Simulation summary

With r2SCAN, we obtain for Fe2GeS4 (I-42m) an average volume per atom of 20.9 Å³ per atom. Calculations on AlICl2 (C2/m) with r²SCAN+D4 yield an average volume per atom of 34.6 Å³ per atom. Calculations on RbEu(CO3)2 (R-3) with r2SCAN yield an average volume per atom of 15.4 Å³ per atom. Calculations on SmMnCoSiC (C2/m) with r2SCAN yield an average volume per atom of 14.2 Å³ per atom. In experiments on BaAl4Se7 (Pc), the volume is 25.32 Å³/atom (93 K, diffraction). With r²SCANh, we obtain for BaAl4Se7 (Pc) an average volume per atom of 26.7 Å³ per atom. As measured, MnAs (Pnma) has a volume of 16.73 Å³/atom (diffraction). Calculations on MnAs (Fm-3m) with HSE06 yield an average volume per atom of 18.5 Å³ per atom. Calculations on (PI3)(P3I5)(NH3)2 (P1) with r²SCAN+D4 yield an average volume per atom of 27.5 Å³ per atom. Calculations on ordered Sn0.1Ge0.8Si0.1 (Cm) (NSP calculation) with r2SCAN yield an average volume per atom of 23.6 Å³ per atom. Calculations on CsZnCl3 (Pm-3m) with r²SCAN+rVV10 yield an average volume per atom of 24.6 Å³ per atom. Calculations on Cs2AgAlF6 (R-3m) with r2SCAN yield an average volume per atom of 17.4 Å³ per atom. Experimentally, CaClF (P4/nmm) has a volume of 17.23 Å³/atom (diffraction). With r2SCAN, we obtain for rorisite (CaClF) an average volume per atom of 17.1 Å³ per atom. With rev-vdW-DF2, we obtain for GeCl2 (P42/mnm) an average volume per atom of 26.4 Å³ per atom. Calculations on CsZnSb2 (P4/nmm) with r²SCAN+rVV10 yield an average volume per atom of 33.8 Å³ per atom. With r2SCAN, we obtain for Li5Ni3Si4 (P-3m1) an average volume per atom of 11.6 Å³ per atom. Experimentally, RbLuSe2 (R-3m) has a volume of 29.06 Å³/atom (153 K, diffraction). With r²SCAN+rVV10, we obtain for RbLuSe2 (R-3m) an average volume per atom of 28.9 Å³ per atom. With r²SCAN+rVV10, we obtain for RbCrTi3O8 (Cm) an average volume per atom of 11.6 Å³ per atom. With r²SCAN+U, we obtain for Li2CoO3 (C2/c) an average volume per atom of 8.0 Å³ per atom. With r2SCAN, we obtain for Mn2Co5P (P4/mmm) an average volume per atom of 11.2 Å³ per atom. Calculations on ZrTa2B6 (P63/mmc) with r2SCAN yield an average volume per atom of 9.4 Å³ per atom. Calculations on Sc2MgMo3 (P63/mmc) with PBE yield an average volume per atom of 18.8 Å³ per atom. With r2SCAN, we obtain for YAgGe (P63mc) an average volume per atom of 21.1 Å³ per atom. With r2SCAN, we obtain for Pb(OH)3 (P1) an average volume per atom of 10.4 Å³ per atom. With r2SCAN, we obtain for ScFe4Si2 (Pnnm) (NSP calculation) an average volume per atom of 12.2 Å³ per atom. Calculations on Cs2NaMnBr6 (I4/mmm) with r²SCAN+U yield an average volume per atom of 33.2 Å³ per atom.